Calculated properties

| Compound | Space group | Case | Theory | Calculated E_gap [eV] | experiment |
|---|---|---|---|---|---|
| BiCs3As2F18 | P-3, #147 | - | HSE06@PBE | 5.5 | - |
| VTiGe2Si2 (100) surface | C2, #5 | 4.2 Å thick | GGA-PBEsol | 0.0 | - |
| SnGe4Se2Te3 (010) surface | Cm, #8 | 8.2 Å thick | rSCAN | 0.7 | - |
| NiTiSi2 (001) surface | Pmmn, #59 | 9.7 Å thick | PW91 | 0.0 | - |
| 3C-AlN (110) surface | - | 9.2 Å thick | LDA | 2.7 | bulk AlN (zincblende, F-43m): band gap = 5.34 eV |
| Ti2AlCuO6 | R3, #146 | - | LDA | 1.0 | - |
| ZnO (110) surface | F-43m, #216 | 4.9 Å thick | RPBE | 1.5 | bulk ZnO (zinc blende, F-43m): band gap = 3.27 eV |
| Al6PAs5 | Pm, #6 | - | HSEsol | 1.9 | - |
| 4H-SiC | P63mc | (10-10) surface, 8.0 Å film, hydrogen-capped | HSE06@PBE | 3.8 | bulk SiC (4H, P63mc): band gap = 3.2 eV (indirect) |
| alpha-SnO | P4/nmm, #129 | 2D sheet, 2-layer slab | LDA | 1.0 | SnO (P4/nmm): optical gap = 4.2 eV (nanostructure, 1 layer, electron energy-loss onset) |
| chalcopyrite SnCdP2 | I-42d, #122 | - | LDA | 0.5 | band gap = 1.17 eV (chalcopyrite, direct, lowest interband transition A) |
| Zn3MgS2Se2 (11-20) surface | P3m1, #156 | 7.8 Å thick | GGA-PBEsol | 2.4 | - |
| Cd3Sc | - | (0001) surface slab, ~7 Å thick, outermost Cd replaced by Mg | GGA-PBE | 0.0 | - |
| SnGeO4 (010) surface | Cmmm, #65 | 9.8 Å thick | PBE0@PBE | 3.2 | - |
| Pd2Pt3 (10-11) surface | R-3m, #166 | 4.8 Å thick | GGA-PBE | 0.0 | - |
| MoWTe4 | C2/m, #12 | 2D sheet, 2-layer slab | LDA | 1.0 | - |